Within DFT (PBEsol), InGaAlAs$_{3}$ (P3m1) (remark: doubtful: the gap is so narrow that the bands may be crossed or inverted) is found to have a calculated lowest direct bandgap of 0.141 eV.
Within PET-OMat-S (machine-learned potential), the (10$\bar{1}$0) Sc$_{3}$Ru$_{2}$Ir surface (P$\bar{3}$m1) (11.7 Å thick) is found to have a specific surface energy of 2.0 J m-2.
Within DFT (LDA), a neutral Pb vacancy defect (Vac$_{Pb}$) (site 2 of 2) in Mg$_{4}$Pb$_{4}$S$_{7}$Se (C2/m) (supercell size: 32 atoms, reference: pure elements) (remark: doubtful: it includes the strain energy of another functional's geometry) is found to have a ΔE$_{f}$ of 2.4 eV.
Within optPBE-vdW, In on the Mg site (In$_{Mg}$) in Ba$_{2}$SrMg (P4/mmm) (1 in every 8 substituted) (remark: doubtful: it includes the strain energy of another functional's geometry) is found to have a substitution energy of -0.9 eV.
SrZnO2 (Pnma) was studied in HSE03, where its calculated lowest direct bandgap equals 3.616 eV. When SrZnO2 (Pnma) is measured, the band gap is 3.95 eV (nanostructure, optical absorption edge).
Within PET-OMat-S (machine-learned potential), the (001) orthorhombic iron tetraboride surface (9.0 Å thick) is found to have a specific surface energy of 2.5 J m-2.
the (11$\bar{2}$0) Ti$_{2}$CAs surface (R$\bar{3}$m) (6.3 Å thick) was studied in DFT (LDA), where its calculated band gap equals 0.0 eV.
Pd$_{3}$ZnIn$_{2}$ (P4/mmm) was studied in hybrid DFT (HSE06) (remark: doubtful: it includes the strain energy of another functional's geometry), where its formation energy from the elements equals -0.7 eV/atom.
Within DFT (r2SCAN), Cd on the Ag site (Cd$_{Ag}$) in Ca$_{2}$Pd$_{2}$Ag (C2/m) (1 in every 6 substituted) is found to have a substitution energy of -0.3 eV.
Within WC, CrPd2Au6 (C2/m) (remark: not the ground state) is found to have a total magnetic moment per atom of 0.5 μB per atom.
Within DFT (r2SCAN), As on the S site (As$_{S}$) in ordered ZrS$_{0.4}$Se$_{1.6}$ (P$\bar{1}$) (1 in every 4 substituted) (remark: doubtful: it includes the strain energy of another functional's geometry) is found to have a substitution energy of 2.6 eV.
Within N12, a 2D slab of HfPt$_{4}$S$_{4}$Se$_{6}$ (C2/m) (1 monolayer) (remark: doubtful: it includes the strain energy of another functional's geometry) is found to have a formation energy from the elements of -0.6 eV/atom.